Calculated properties

Within PBEsol0, tetragonal BaTiO3 in P4mm (-0.8% biaxial strain in the (110) plane) is found to have a calculated smallest valence-to-conduction band gap at the same k-point of 4.221 eV. As measured, unstrained BaTiO3 (tetragonal, P4mm) has a smallest direct gap of 3.05 eV (single crystal, 298 K, from k^2 extrapolation, optical absorption edge).
ScTaO4 in P-4m2 (on the lattice of AlTaO4) was studied in DFT (PBEsol), where its calculated smallest valence-to-conduction band gap at the same k-point equals 3.027 eV.
CsCl-type caesium bromide in Pm-3m, cubic ((110) biaxial strain, ε = -2.4%) was studied in DFT-LDA, where its calculated smallest valence-to-conduction band gap at the same k-point equals 4.652 eV. In the lab, unstrained CsBr (Pm-3m) shows a band gap of 7.3 eV.
SrSnZr2O6 in P4/mmm, tetragonal was studied in PBE0@PBE, where its calculated smallest valence-to-conduction band gap at the same k-point equals 4.913 eV.
Within WC, layered Li2MnO3 (+1.6% uniaxial strain parallel to [010]) is found to have a calculated smallest valence-to-conduction band gap at the same k-point of 1.853 eV. In experiments on unstrained Li2MnO3 (C2/m), the optical gap is 2.03 eV (roughly, at an unstated temperature, from the optical absorption edge).
Ga3PAs2 in Pmm2, orthorhombic ((100) biaxial strain, ε = +2%) was studied in HSE06@PBE, where its calculated smallest valence-to-conduction band gap at the same k-point equals 1.318 eV.
lithium metatantalate (LiTaO3) in Cmcm, orthorhombic was studied in r2SCAN+rVV10, where its calculated smallest valence-to-conduction band gap at the same k-point equals 4.200 eV. Measurements on LiTaO3 (R3c) find a smallest direct gap of 4.9 eV (298 K).
ordered CdTe0.25Se0.25S0.5 in Cm, monoclinic was studied in revPBE, where its calculated smallest valence-to-conduction band gap at the same k-point equals 0.574 eV.
Within HSE06@PBE, Ca3BN3 in P4/mmm, tetragonal is found to have a calculated smallest valence-to-conduction band gap at the same k-point of 1.616 eV.
An ultrathin sheet of ordered W0.5Mo0.5O3 (strained +2% along both in-plane axes) was studied in HSE06 hybrid DFT, where its calculated smallest valence-to-conduction band gap at the same k-point equals 3.880 eV.
tetragonal silver gallium disulfide (under an applied pressure of 4 GPa) was studied in DFT (PBEsol), where its calculated smallest valence-to-conduction band gap at the same k-point equals 1.093 eV. When AgGaS2 (chalcopyrite, I-42d) at ambient pressure is measured, the band gap is 2.75 eV.
Within HSE03, AlBN2 in Amm2, orthorhombic is found to have a calculated smallest valence-to-conduction band gap at the same k-point of 3.750 eV.
Within PBE+D3, ordered Ga0.5Al0.5P0.5Sb0.5 in Pmm2, orthorhombic (at the lattice parameters of GaAlAsSb) is found to have a calculated smallest valence-to-conduction band gap at the same k-point of 0.236 eV.
Within HSE06@PBE, Ge2Si3 in C2/m (-2% biaxial strain in the (001) plane) is found to have a calculated smallest valence-to-conduction band gap at the same k-point of 1.464 eV.
aluminum orthotantalate (AlTaO4) in Cmmm, orthorhombic was studied in HSE06 hybrid DFT, where its calculated smallest valence-to-conduction band gap at the same k-point equals 3.411 eV.
Within PBE+D3(BJ), ordered Mg0.5Zn0.5O in P3m1, trigonal is found to have a calculated smallest valence-to-conduction band gap at the same k-point of 1.702 eV. In the lab, Mg0.5Zn0.5O (alloy, P63mc) shows a band gap of 4.5 eV (film).